ZnSnN2 (P-6m2), uniaxial [1-100] strain of +2% by PET-MAD-S 1.6 (machine-learned potential) → energy difference ΔE with respect to the unstrained lattice 2.097 meV/atom, stress along the uniaxial loading direction (positive for tension) 2.788 GPa
Ta6NbC7 (Immm), -2% biaxial strain in the (010) plane by PBEsol → N(E) within ~0.4 eV of EF 0.305 states/eV per atom, energy difference ΔE with respect to the unstrained lattice 26.13 meV/atom, mean biaxial stress (tension positive) -20.13 GPa
MoTe2, isolated sheet by PBE0@PBE → E_vac − E_VBM 5.31 eV
wurtzite GaAs (P6_3mc) by MACE-MPA-0 (machine-learned potential) → second-order elastic constant C44 25.80 GPa, polycrystalline Poisson's ratio ν (Hill average) 0.292, empirically estimated Vickers hardness 4.795 GPa, aggregate compressional wave velocity VP 4.621 km s⁻¹, vt (polycrystal) 2.503 km s⁻¹, elastic Debye temperature θD 289.5 K [experiment: GaAs (F-43m): Poisson's ratio = 0.24, Knoop hardness = 750 kgf/mm² (300 K), longitudinal speed of sound = 5150 m/s, transverse speed of sound = 3.35 km/s (300 K), Debye temperature = 347 K (calorimetric, heat capacity from 1 to 30 K)]
Ta6AlSnC4 (P-6m2) by PET-OMAD-S (machine-learned potential) → bulk modulus B 206 GPa
LuTiNi11 (Imm2) by PBE → magnetization M 0.13 Bohr magnetons per atom
BiSbSe2Te (R3m) by GW (G₀W₀@PBE) (remark: doubtful: the gap is so narrow that the bands may be crossed or inverted) → calculated band gap 0.08 eV [experiment: BiSbSe2Te (tetradymite solid solution, R-3m): band gap = 0.3 eV (77 K, scanning tunneling spectroscopy)]
HfRuP (P-62m), -3% biaxial strain in the (11-20) plane, other dimensions held by PBEsol (remark: doubtful) → energy difference ΔE with respect to the unstrained lattice 49.75 meV/atom
In3PAs2 (I-4m2), biaxially strained by -1.5% in the (001) plane by PBEsol → strain along the (001) plane normal 1.672 %
MnTaSe2Te2 (P-6m2) by rVV10 (remark: not the ground state) → volumetric mass density 7.347 g cm⁻³, average nearest-neighbor distance 2.669 Å, length of lattice vector a 3.579 Å, cell parameter along the c axis 13.22 Å, mean Mn-site bond distance (CN = 6) 2.686 Å
ScBiO2Te (I4mm), biaxially strained by -3% in the (110) plane by r2SCAN0 → calculated band gap 2.29 eV
Ga2S2Te (I4_1md), under an applied pressure of 4 GPa by PET-OMat-S+D3(BJ) (machine-learned potential) → volume 22.4 Å^3/atom
Na2CaOF2 (P4/mmm), uniaxial [001] strain of +1% by rSCAN → calculated direct band gap 2.531 eV
Zn2SeTe (R3m) by PET-OMat-S (machine-learned potential) → G_VRH 22.72 GPa, E_VRH 58.79 GPa, second-order elastic constant C11 83.46 GPa, second-order elastic constant C12 31.83 GPa, second-order elastic constant C13 27.23 GPa, second-order elastic constant C33 88.90 GPa
Hf2ZrNbO8 (Pmm2), biaxially strained by -2% in the (001) plane by PBEsol → length of lattice vector a 3.484 Å, cell parameter along the b axis 3.485 Å, cell parameter along the c axis 10.30 Å, volumetric mass density 8.884 g cm⁻³, average nearest-neighbor distance 2.037 Å, shortest O–neighbor distance in the first coordination shell 2.017 Å
LuNbO4 (P-4m2), at 12 GPa by PBEsol (remark: doubtful) → electron effective mass m* 0.55 mₑ
MgZn2Se3 (P3m1) by r²SCAN (remark: without LO-TO splitting) → maximum zone-center phonon frequency (no LO-TO splitting) 313 cm-1
Ir4SiGe3 (R3) by r²SCAN → min. optical phonon freq. at Γ (imag. as negative) 88.54 cm-1
SiSn (R3m) by SevenNet-0 (machine-learned potential) → volume 27.7 Å^3/atom
Al3NP2 (I-4m2) by SevenNet-l3i5 (machine-learned potential) → G_VRH 43.83 GPa, E_VRH 113.5 GPa, second-order elastic constant C11 159.4 GPa, second-order elastic constant C12 52.94 GPa, second-order elastic constant C13 76.18 GPa, second-order elastic constant C33 107.8 GPa
AlAsO4 (I-4), biaxially strained by -1.6% in the (001) plane by PBEsol → length of lattice vector a 5.040 Å, cell parameter along the c axis 7.652 Å, volumetric mass density 2.834 g cm⁻³, average nearest-neighbor distance 1.706 Å, shortest O–neighbor distance in the first coordination shell 1.696 Å, maximum first-shell bond length around oxygen 1.756 Å [experiment: unstrained AlAsO4 (P3121): density = 3.25 g/cm³]
AlGaN2 (P4/mmm), uniaxial [110] strain of +0.5% by PBEsol (remark: without LO-TO splitting) → maximum zone-center phonon frequency (no LO-TO splitting) 643 cm-1
CdS (P-6m2) by r2SCAN+rVV10 (remark: doubtful: it includes the strain energy of another functional's geometry) → E_f -0.54 eV atom⁻¹ [experiment: CdS (P63mc): formation enthalpy = -144 kJ/mol, or -0.746 eV/atom (298 K)]
NbCo6Ge4Si2 (P-6m2) by LDA (VWN) → N(E) within ~0.4 eV of EF 0.737 states/eV per atom
MoSe2, sheet, +2% uniaxial strain in its plane, at right angles to a shortest lattice vector by HSE06 → calculated band gap 1.96 eV
In3N2P (Cm), +5.4% shear strain between [001] and [010] by MACE-MPA-0 (machine-learned potential) → energy difference ΔE with respect to the unstrained lattice 4.879 meV/atom, τ 1.547 GPa
PbCr2GeO6 (P4mm) by r²SCAN → magnetization M 0.40 Bohr magnetons per atom
rock-salt PbTe (Fm-3m) by LAK → calculated direct band gap 1.165 eV [experiment: smallest direct gap = 0.32 eV (rocksalt, 300 K)]
Zr4PtZn (C2/m) by SCAN → N(E) within ~0.2 eV of EF 0.658 states/eV per atom
Si3GeSn2 (F222) by PBE → volume 20.4 Å^3/atom
KCdSb (P4/nmm), +3% biaxial strain in the (001) plane by WC → volume 32.3 Å^3/atom
BaSrHfZrO6 (Pmmm) by PBE → E_f -3.31 eV atom⁻¹